First-principles data

Gd$_{3}$ScO (Pm$\bar{3}$m), (001) in-plane biaxial strain of -2.4% by MACE-MPA-0 (machine-learned potential) (remark: not the ground state) => lowest zone-center optical phonon frequency (negative if imaginary) 83.53 cm⁻¹
SrH2CaO2BrCl (Cm) by r2SCAN => lowest zone-center optical phonon frequency (negative if imaginary) 71.64 cm⁻¹, ε$_{∞}$ (isotropic average) 2.773, directionally averaged long-wavelength refractive index 1.665
GeSiC (P3m1), at 6 GPa by LDA => N(E) within ~0.2 eV of E$_{F}$ 0.183 states/eV per atom
zinc-blende GaN (F$\bar{4}$3m) by HSE06 => volume 11.4 Å^3/atom; vs observed: GaN (P63mc): volume = 11.52 Å³/atom (diffraction)
ZnC4H4SeS3 (P1) by PBEsol (remark: without LO-TO splitting) => maximum zone-center phonon frequency (no LO-TO splitting) 2961 cm⁻¹
Ca$_{4}$GaP (P4/mmm) by r2SCAN => heat of formation -0.73 eV per atom
HfTiB$_{4}$ (Pmmm) by PBEsol => lowest zone-center optical phonon frequency (negative if imaginary) 239.2 cm⁻¹, electron-phonon interaction constant lambda 0.111, mean free path of electrons at 300 K 40.51 nm
Y$_{2}$SiSe (R$\bar{3}$m) by PBEsol => bulk modulus K 73 GPa
KCoS$_{2}$ (R3m) by RPA@r2SCAN => heat of formation -0.84 eV per atom
YBO$_{2}$Se (Cmc2$_{1}$) by AM05 => heat of formation -2.56 eV per atom
CSi$_{3}$ (P$\bar{6}$m2) by PET-MAD-S 1.6 (machine-learned potential) => lowest zone-center optical phonon frequency (negative if imaginary) 93.97 cm⁻¹
Al$_{4}$SnSiSe$_{2}$ (I$\bar{4}$) by r2SCAN+D3(BJ) => ε$_{∞}$ (isotropic average) 9.975, directionally averaged long-wavelength refractive index 3.158
Ga$_{3}$AlN$_{2}$P$_{2}$ (P3m1) by MS-PBEl => N(E) within ~0.2 eV of E$_{F}$ 0.074 states/eV per atom
InGaO3 (Cmc21), +0.75% uniaxial strain along [100] by r2SCAN+D3(BJ) => maximum distance from Ga to its first-shell neighbors 1.965 angstrom, strain averaged over the two transverse directions -0.393 %
CdZn4S5 (R3m) by HSE06 => heat of formation -0.92 eV per atom
Cu$_{2}$InGaTe$_{4}$ (I$\bar{4}$), under 8 GPa pressure by SevenNet-0+D3(BJ) (machine-learned potential) (remark: without LO-TO splitting) => maximum zone-center phonon frequency (no LO-TO splitting) 237 cm⁻¹